ordered Zr$_{0.5}$Ti$_{0.5}$Si$_2$ (#38), +2.4% biaxial strain in the (001) plane, other dimensions held / DFT-PBEsol / calculated E$_g$ 0.00 eV
hexagonal GST-147 (#164), +1.2% biaxial strain in the (0001) plane / HSE06@PBE (remark: doubtful: the step to a band edge, which was taken from another method's bands, may not hold here) / calculated E$_g$ 0.25 eV [experiment: GeSb4Te7 (amorphous): optical gap 0.5 eV (film, optical transmission)]
MnPO$_3$, 2D sheet / DFT-PBE (remark: not the ground state; doubtful) / maximum spin magnetic moment on a single atom 4.242 μB
tin dioxide (SnO$_2$) (#154) / PBE0 / calculated E$_g$ 4.07 eV [experiment: SnO2 (rutile, P42/mnm): band gap 3.8 eV (powder, UV-vis-NIR diffuse reflectance)]
Mn$_3$VO$_8$ (#166), +2.25% uniaxial strain along [11-20], other dimensions held / PBE+D3(BJ) / calculated E$_g$ 0.00 eV
β-silicon carbide, -1.2% uniaxial strain along [001] / GFN1-xTB (tight binding) (remark: without LO-TO splitting) / top zone-centre optical mode 693 cm⁻¹ [experiment: unstrained SiC (3C (zinc blende), F-43m): highest zone-centre phonon 797.5 cm⁻¹ (292 K, FTIR reflectance)]
InGaSc2N4 (R3m), -3% biaxial strain in the (0001) plane / DFT-PBE / a 3.333 Å / c-axis lattice parameter 34.21 Å / D$_{calc}$ 5.002 g/cm3 / mean nearest-neighbour (NN) spacing 2.038 Å / d$_{min}$(Ga–first shell) 1.945 Å / longest Ga bond length in the first coordination shell 2.027 Å
ordered ZrSi$_{0.5}$Ge$_{0.5}$ (#47) / DFT-r2SCAN / lowest Γ-point phonon frequency excluding acoustic modes (imaginary reported as negative) 92.27 cm⁻¹
NaAuC2N2 (R-3) / MACE-MPA-0 (machine-learned potential) / E$_f$ -0.12 eV/atom
ordered Ge$_{0.25}$Si$_{0.75}$O$_2$ (#12), +0.75% biaxial strain in the (100) plane / rigid-ion Morse (force field) / mean atomic volume 8.7 Å^3/atom
ordered Mg$_{0.75}$Zn$_{0.25}$O (#12), +2.25% shear strain between [100] and [010] / PET-OMAD-S+D3(BJ) (machine-learned potential) / E$_{strain}$ 1.475 meV/atom / τ$_{shear}$ 2.284 GPa
Ga$_2$BiLaO$_6$ (#123) / SevenNet-l3i5 (machine-learned potential) / lowest Γ-point phonon frequency excluding acoustic modes (imaginary reported as negative) -172.2 cm⁻¹